First-principles data

Mn₂Fe₂Co₃ in Cm, no. 8
functional: PBEsol
a: 16.21 Å
lattice parameter b: 3.885 Å
unit cell dimension c: 2.399 Å
crystallographic density Dx: 8.839 g/cm^3
mean nearest-neighbor separation: 2.374 Å
cell angle beta (conventional cell): 97.91 °

SrSnO3 in Imma, at 7.5 GPa
functional: HSE06
a: 5.632 Å
lattice parameter b: 7.928 Å
unit cell dimension c: 5.692 Å
crystallographic density Dx: 6.647 g/cm^3
mean nearest-neighbor separation: 2.114 Å
minimum first-shell distance around O: 2.028 Å
lab value: SrSnO3 (perovskite, Pnma) at ambient pressure: density = 6.434 g/cm³ (from unit-cell volume)

Ca2Fe2Pb2C in C2/m, -1.5% biaxial strain in the (001) plane
functional: r2SCAN
a: 11.20 Å
lattice parameter b: 4.158 Å
unit cell dimension c: 7.460 Å
crystallographic density Dx: 7.318 g/cm^3
mean nearest-neighbor separation: 2.254 Å
minimum first-shell distance around C: 1.743 Å

RuI₃ (ruthenium(III) iodide) in P6₃/mcm, no. 193
functional: r²SCAN+rVV10
a: 6.988 Å
unit cell dimension c: 6.154 Å
crystallographic density Dx: 6.149 g/cm^3
mean nearest-neighbor separation: 2.688 Å
lab value: a = 6.982, c = 6.231 Å (hexagonal), density = 6 g/cm³ (hexagonal, 298 K)

MgScPt4Si2 in Amm2
functional: r2SCAN
a: 7.005 Å
lattice parameter b: 3.546 Å
unit cell dimension c: 10.12 Å
crystallographic density Dx: 11.96 g/cm^3
mean nearest-neighbor separation: 2.528 Å

CsGdO₂ in P6₃/mmc, no. 194, +4.5% biaxial strain parallel to (0001)
functional: PBEsol
a: 3.720 Å
unit cell dimension c: 13.21 Å
crystallographic density Dx: 6.760 g/cm^3
mean nearest-neighbor separation: 2.575 Å
minimum first-shell distance around Gd: 2.403 Å
distance from Gd to its farthest first-shell neighbor: 2.403 Å

Sc₂Se₃ (scandium(III) selenide) in Fddd, no. 70
functional: HSE06
a: 7.728 Å
lattice parameter b: 10.88 Å
unit cell dimension c: 23.06 Å
crystallographic density Dx: 4.480 g/cm^3
mean nearest-neighbor separation: 2.685 Å
minimum first-shell distance around Se: 2.683 Å
lab value: a = 7.668, b = 10.846 Å (diffraction cell quoted from ICSD 651804, on the paper's own axes), density = 4.55 g/cm³ (Sc2S3 type, orthorhombic, 298 K)

URhIn in P-62m, no. 189, +1.5% biaxial strain parallel to (0001)
functional: PBEsol
a: 7.227 Å
unit cell dimension c: 4.019 Å
crystallographic density Dx: 12.49 g/cm^3
mean nearest-neighbor separation: 2.800 Å
minimum first-shell distance around U: 2.959 Å
distance from U to its farthest first-shell neighbor: 3.304 Å

C2H10N2O5 in P21212
functional: HSE06+D3
a: 7.907 Å
lattice parameter b: 10.25 Å
unit cell dimension c: 3.699 Å
crystallographic density Dx: 1.574 g/cm^3
mean nearest-neighbor separation: 1.096 Å
minimum first-shell distance around H: 0.984 Å
lab value: a = 8.035, b = 10.309, c = 3.795 Å (diffraction, on the paper's own axes)

La₂IrGe in P2₁/m, no. 11
functional: PBEsol
a: 5.989 Å
lattice parameter b: 4.188 Å
unit cell dimension c: 8.401 Å
crystallographic density Dx: 9.079 g/cm^3
mean nearest-neighbor separation: 2.827 Å
cell angle beta (conventional cell): 109.6 °

HfTiVSe₆ in Cm, no. 8, -1.5% [010] uniaxial strain
functional: r²SCAN+D3(BJ)
a: 13.75 Å
lattice parameter b: 3.518 Å
unit cell dimension c: 8.704 Å
crystallographic density Dx: 6.219 g/cm^3
mean nearest-neighbor separation: 2.551 Å
minimum first-shell distance around Hf: 2.606 Å

Ta₄Re in I4/m, no. 87, 10 GPa
functional: r2SCAN
a: 7.257 Å
unit cell dimension c: 3.158 Å
crystallographic density Dx: 18.17 g/cm^3
mean nearest-neighbor separation: 2.734 Å
minimum first-shell distance around Ta: 2.734 Å
distance from Ta to its farthest first-shell neighbor: 3.311 Å